Mo2Ru4CuAl(11-20) surface (space group #166), 6.4 Å thin film / r²SCAN+D3(BJ)+SOC / density of states within about 0.2 eV of the Fermi energy 0.782 states/eV per atom
Ta3TiCu3 (space group #187) / r2SCAN meta-GGA / cell volume per atom 15.0 Å³ per atom
BiSb3Se6(010) surface (space group #11), 8.0 Å thin film / HISS+SOC / conduction band minimum below the vacuum level 4.15 eV
ZrCu2Ga(110) surface (space group #225), 6.5 Å thin film / SevenNet-0 (machine-learned potential) / surface energy 1.31 J/m^2
PbP2O6 (space group P21/c), neutral H interstitial, 72-atom cell, from the pure elements / TM (remark: doubtful: it includes the strain energy of another functional's geometry) / defect formation energy 2.53 eV
Bi2SbTe (space group #166) / HSE06 hybrid DFT (remark: doubtful: it includes the strain energy of another functional's geometry) / heat of formation -0.01 eV atom⁻¹
Ba5Ag (space group #123) / r²SCAN+SOC / heat of formation -0.06 eV atom⁻¹
MgZrGa2 (space group #123), silicon at the gallium position (Si_Ga), 1/16 substitution / DFT (PBEsol) / substitution energy 0.31 eV
AcOH(110) surface (space group #216), 8.3 Å thin film / r2SCAN meta-GGA / ionization energy 4.33 eV
RuSeTe (space group #14), bismuth at the tellurium position (Bi_Te), 1/8 substitution / BEEF-vdW (remark: doubtful: it includes the strain energy of another functional's geometry) / substitution energy 0.91 eV
Ba2Mn2CoNiP4 (space group #21) / DFT-LDA / density of states within about 0.4 eV of the Fermi energy 0.536 states/eV per atom / enthalpy of mixing ΔH_mix from the I-4m2 end members BaMnCoP2 and BaMnNiP2 -6.998 meV/atom
CaCuBi (space group P-62m) / DFT (PBEsol) / elastic stiffness c33 99.42 GPa / elastic stiffness c44 41.78 GPa / ν_VRH 0.271 / longitudinal acoustic velocity (polycrystalline average) 3.581 km s⁻¹ / S-wave velocity of the polycrystalline material 2.008 km s⁻¹ / Debye temperature derived from elastic moduli 234.7 K
HfSn3S5Se3 (space group #6), neutral selenium antisite on the sulfur site (Se_S) (site 5 of 5), 36-atom host supercell, chemical potentials taken from the elemental phases / r²SCAN+D3(BJ) / defect formation energy 0.25 eV
Mg6Zn2Se5STe2 (space group #42) / DFT (PBEsol) / average electron effective mass 0.17 m₀
Nb2VMo(110) surface (space group #216), 4.5 Å thin film / r2SCAN meta-GGA / surface energy 2.42 J/m^2
Mn2Ta2O7 (space group #12) / HSE06 hybrid DFT (remark: not the ground state) / net magnetic moment μ 0.91 μB per atom
delta-GaSe (space group #186) / r²SCAN+D3(BJ) / calculated energy gap 1.43 eV; vs experiment: GaSe (P63mc): band gap 2.3 eV (film, 3 layers, 77 K, scanning tunnelling spectroscopy)
La7Pt2Te2 (space group #44), zirconium at the lanthanum position (Zr_La) (3-fold site), 1/21 substitution / DFT (PBEsol) / substitution energy 1.48 eV
ZrSn4S10, chlorine at the sulfur position (Cl_S) (site 2 of 5) in a sheet, 1/20 substitution / DFT (PBEsol) (remark: doubtful: the cell isn't fully relaxed) / total spin moment per cell 0.332 μB / maximum site-projected spin moment 0.034 μB
Na2CdSnBr6 (space group R3), neutral Br-on-Na antisite (site 1 of 2), 30-atom cell, from the pure elements / HSE06 hybrid DFT / defect formation energy 3.83 eV
ScNbO4 (space group #12) / DFT (PBEsol) / calculated min. direct gap 3.723 eV; vs experiment: ScNbO4 (P2/c): optical gap 4.8 eV (from a fit with excitons, not a Tauc plot, at room temperature, by diffuse reflectance, on a powder)
LiAl2Pt3Pd6 (space group C2/m) / PET-OMAD-S (machine-learned potential) / S-wave velocity of the polycrystalline material 2.221 km s⁻¹ / Debye temperature derived from elastic moduli 307.1 K
GeBi2Te4 (space group #166), rhenium at the bismuth position (Re_Bi), 1/8 substitution / DFT (PBEsol) (remark: doubtful: it includes the strain energy of another functional's geometry) / substitution energy 3.05 eV
Sn2PtS2Se4 (space group #156), neutral sulfur antisite on the selenium site (S_Se) (site 3 of 4), 63-atom simulation cell / r²SCAN+rVV10 / average nearest-neighbor outward relaxation at the defect site -0.024 angstrom / maximum change in position of a host atom 0.036 angstrom